DFT results

Ba2ZnWO6 (Fm-3m) | HSE06 | strength of the strongest infrared line in HSE06 3769 km/mol per formula unit | strength per volume of all the infrared lines in HSE06 79.42 km/mol per Å³ | share of the strongest infrared line in the strength of all, in HSE06 35 % | highest vibration at Γ, without the longitudinal shift, in HSE06 837 cm⁻¹; vs experimental value: highest zone-centre phonon = 822 cm⁻¹ (powder, Raman)